Formula & Space group & Case & measured & Functional & Remark & Volume [Å³/atom] \\
\hline
In$_3$RuMg$_2$ & R$\bar{3}$m & - & - & r²SCAN+rVV10 & - & 20.8 \\
Pt$_2$ZrS$_3$Se$_3$ & P3m1 & - & - & optB88-vdW & - & 22.1 \\
Rh$_3$WTi$_2$ & P4/mmm & - & - & HSEsol & - & 14.2 \\
HfMgSiO$_5$ & Cc & at 12 GPa & - & DFT-PBEsol & - & 11.1 \\
ordered Cd$_{0.25}$Zn$_{0.75}$Te & P$\bar{4}$m2 & - & - & Stillinger-Weber (force field) & - & 29.7 \\
BaKI$_3$ & Cmcm & - & - & DFT-r2SCAN & - & 48.4 \\
AgNa$_4$I$_5$ & Immm & - & - & PET-OMat-S (machine-learned potential) & - & 33.6 \\
Pd$_2$ScMg$_2$ & C2/m & +1.6% uniaxial strain along [001] & - & HISS+SOC & doubtful: it relaxed to a cell whose proportions differ from the given one's by over 8% & 17.8 \\
CsNO3 & R3m & - & CsNO3 (P31): volume 18.00 Å³/atom (diffraction) & HSE12s & - & 21.4 \\
BiPb$_2$Be$_2$Sb$_3$ & C2 & - & - & MACE-MPA-0 (machine-learned potential) & - & 30.1 \\
WMoO$_4$Cl$_4$ & Pm & - & - & SCAN+rVV10 & - & 23.5 \\
PtNiRu$_2$O$_8$ & Immm & - & - & DFT-PBEsol & - & 10.2 \\
CuLa$_4$Mg & P4/mmm & - & - & DFT-PBEsol & - & 28.3 \\
Sn$_4$HgCd$_3$S$_4$ & Cm & - & - & DFT-HSE06 & - & 25.8 \\
AlGa$_2$N$_3$ & P3m1 & -1.5% uniaxial strain along [0001] & - & rVV10 & - & 11.5 \\
Al4N3P & Pm & - & - & PET-OMat-S (machine-learned potential) & - & 12.7 \\
Cu2TlAlTe4 & I-42m & - & - & DFT-r2SCAN & - & 29.4 \\
ordered Mg$_{0.5}$Hg$_{0.5}$Se & I$\bar{4}$2d & - & - & SCAN & - & 27.5 \\
TiPbO$_3$ & P2$_1$/m & - & TiPbO3 (P4mm): volume 12.63 Å³/atom (diffraction) & DFT-r2SCAN & - & 15.3 \\
AlNbO4 & F-43m & - & - & DFT-PBEsol & - & 23.7 \\
Ti$_2$ZrScSb$_2$ & I4mm & - & - & DFT-r2SCAN & - & 20.7 \\
ZnHgCdS$_3$ & Imm2 & - & - & PET-OMAD-S (machine-learned potential) & - & 22.9 \\
CrBi$_2$CuO$_6$ & C2/m & - & - & PET-OMat-S (machine-learned potential) & doubtful: it relaxed to a cell whose proportions differ from the given one's by over 8% & 12.9 \\
PdCo$_3$Ni$_2$ & P$\bar{6}$m2 & - & - & DFT-PBEsol & - & 11.3 \\
cubic CeO$_2$ & - & - & volume 13.19 Å³/atom (295 K, diffraction) & DFT-HSE06 & - & 13.1 \\
VSb4 & C2/c & - & - & DFT-r2SCAN & doubtful: it relaxed to a cell whose proportions differ from the given one's by over 8% & 28.9 \\
LaTaAsO & P4/nmm & - & - & DFT-HSE06 & - & 19.3 \\
GaB$_4$P$_4$Sb & Imm2 & - & - & DFT-r2SCAN & - & 14.4 \\
GaTi$_3$ & I4/mmm & - & GaTi3 (P63/mmc): volume 16.54 Å³/atom (diffraction) & r²SCAN+D3(BJ)-ATM & - & 16.0 \\
Sc2C3N6 & R-3c & - & - & DFT-HSE06 & - & 13.6 \\
hexagonal diamond Si & P63/mmc & - & Si (Fd-3m): volume 20.02 Å³/atom (diffraction) & PET-MAD-S 1.6 (machine-learned potential) & - & 20.2 \\
HfZnN$_2$ & P3m1 & - & - & DFT (LDA) & - & 11.6 \\